First-principles data

crystal & symmetry & functional & result & experiment \\
\hline
K2TeI4 & P4/mmm & an independent-particle absorption spectrum (r²SCAN, shifted to HSE06's gap) & high-frequency dielectric constant ε_∞ in the independent-particle approximation 4.53; polarization-dependent absorption edge shift 2.13 eV; computed absorption onset offset E_onset − E_g 1.62 eV & - \\
In2ZrOF4 & Pnma & r²SCAN+rVV10 with independent particles and HSE06's gap & high-frequency dielectric constant ε_∞ in the independent-particle approximation 4.14; reciprocal dispersive power 6.7; polarization-dependent absorption edge shift 0.43 eV; maximum theoretical power conversion efficiency (PCE) of a solar absorber layer 500 nm thick 5.9 %; α(589 nm) 0.00 per μm & - \\
barium mercury telluride (BaHgTe2) & I41/amd & r²SCAN+rVV10 with independent particles and HSE06's gap & high-frequency dielectric constant ε_∞ in the independent-particle approximation 7.96; polarization-dependent absorption edge shift 0.06 eV; maximum theoretical power conversion efficiency (PCE) of a solar absorber layer 500 nm thick 18.4 %; α(589 nm) 2.42 per μm & - \\
rutile SnO2 & P42/mnm & r²SCAN with independent particles and HSE06's gap & high-frequency dielectric constant ε_∞ in the independent-particle approximation 3.75; reciprocal dispersive power 30.7; polarization-dependent absorption edge shift 0.67 eV; maximum theoretical power conversion efficiency (PCE) of a solar absorber layer 500 nm thick 0.7 %; α(589 nm) 0.00 per μm & electronic permittivity 4.05 (average over crystal directions) \\